First-principles data

formula & symmetry & case & lab value & functional & remark & result \\
\hline
CoNiF4 & Cmmm & - & - & DFT (PBE) & - & volume per atom 11.7 Å³/atom \\
GeSi7C8 & P3m1 & - & - & GFN1-xTB (tight binding) & - & effective mass of electrons 0.60 m0 \\
titanium tin oxide TiSn₃O₈ & Immm & - & - & rigid-ion Morse (force field) & - & volume per atom 11.6 Å³/atom \\
lithium vanadium niobium oxide Li₂VNbO₆ & R3 & - & - & PBE+U & doubtful & effective mass of electrons 1.80 m0 \\
indium gallium phosphide InGaP₂ & P4̄m2 & lattice parameters set to InGaAs₂ values & - & DFT (PBE) & - & average nearest-neighbor distance ⟨d_NN⟩ 2.553 Å; mean distance between the phosphorus site and the 4 closest atoms 2.586 Å \\
VSi₅C₆ & P4̄m2 & at 10 gigapascals & - & DFT (PBEsol) & - & density of states within about 0.4 eV of the Fermi energy 0.182 states/eV per atom \\
SiGe7 & Amm2 & +2% uniaxial strain along [010] & - & GFN1-xTB (tight binding) & - & softest optical mode frequency at q = 0 (negative if unstable) 51.75 cm^-1 \\
HfTaSiGe & Pmm2 & - & - & r2SCAN+rVV10 & - & density of states within about 0.2 eV of the Fermi energy 0.423 states/eV per atom \\
tin chloride SnCl₄ & P2/c & - & - & HSE03 & - & calculated energy gap 3.32 eV \\
SbAlO3 & P4mm & - & - & rev-vdW-DF2 & - & mass density 5.662 g/cm^3; average nearest-neighbor distance ⟨d_NN⟩ 1.912 Å; unit-cell parameter a 3.591 Å; lattice parameter c 4.476 Å; mean distance between the aluminum site and the 5 closest atoms 1.862 Å \\
LiCoPO₄ & R3̄ & - & LiCoPO4 (olivine, orthorhombic, Pnma): saturation moment per atom 0.5143 μB (along b, pulsed-field magnetization) & revPBE & - & net magnetization 0.43 μB/atom \\
In₂PAs & P4̄m2 & - & - & DFT (PBE) & without LO-TO splitting & maximum zone-center phonon frequency (no LO-TO splitting) 277 cm^-1 \\
magnesium zinc oxide Mg₃ZnO₄ & R3̄m & uniaxial strain ∥ [112̄0]: -1% & - & MACE-MPA-0 (machine-learned potential) & - & volume per atom 9.7 Å³/atom \\
strontium hafnium tin oxide Sr₃HfSn₂O₉ & Cmmm & - & - & SevenNet-0 (machine-learned potential) & - & softest optical mode frequency at q = 0 (negative if unstable) -111.2 cm^-1 \\
B32 LiCd & - & - & - & PET-OMat-S (machine-learned potential) & without LO-TO splitting & maximum zone-center phonon frequency (no LO-TO splitting) 305 cm^-1 \\
rubidium palladium manganese oxide Rb₂Pd₃MnO₆ & R3̄m & - & - & PBE+U & - & largest single-site spin moment (m_max) 3.290 Bohr magnetons \\
hafnium titanium nitride HfTi₂N₃ & Immm & - & - & DFT (PBE) & - & volume per atom 10.4 Å³/atom \\
cobalt silver aluminum arsenide Co₂Ag₂AlAs & P3m1 & uniaxial strain ∥ [0001]: +4.5% & - & PET-OMat-S (machine-learned potential) & - & volume per atom 15.6 Å³/atom \\
wurtzite InP & P6₃mc & - & InP (F-43m): volume 25.41 Å³/atom (diffraction) & GFN1-xTB (tight binding) & - & volume per atom 26.7 Å³/atom \\
cubic LaFeO₃ & - & at 2 gigapascals & LaFeO3 (orthorhombic perovskite, Pnma) at ambient pressure: saturation moment per atom 0.0088 μB (single crystal, in a saturating field, weak ferromagnetic moment of canted antiferromagnet, bulk) & TPSS & - & net magnetization 0.56 μB/atom \\
TiSi₄C₅ & R3m & - & - & PET-MAD-S 1.6+D3(BJ) (machine-learned potential) & - & E_f -0.30 eV atom⁻¹ \\
intermetallic Fe₃Ni₂ & P4/mmm & +2.4% (001) biaxial strain, out-of-plane dimension fixed & unstrained Fe0.6Ni0.4 (alloy, Fm-3m): ordered moment 2.44 μB (polycrystal, for Fe, 298 K, disordered, neutron scattering) & DFT (PBE) & - & density of states within about 0.2 eV of the Fermi energy 0.719 states/eV per atom; electron spin polarization in an energy window around E_F -55.19 %; largest single-site spin moment (m_max) 2.718 Bohr magnetons; strain energy 12.93 meV per atom; mean biaxial stress (tension positive) 7.731 GPa \\
ScAl3O6 & R3 & - & - & DFT-LDA & - & effective mass of electrons 2.43 m0 \\
cesium bismuth oxide CsBiO₂ & C2/c & - & - & MACE-MPA-0 (machine-learned potential) & - & softest optical mode frequency at q = 0 (negative if unstable) 45.42 cm^-1 \\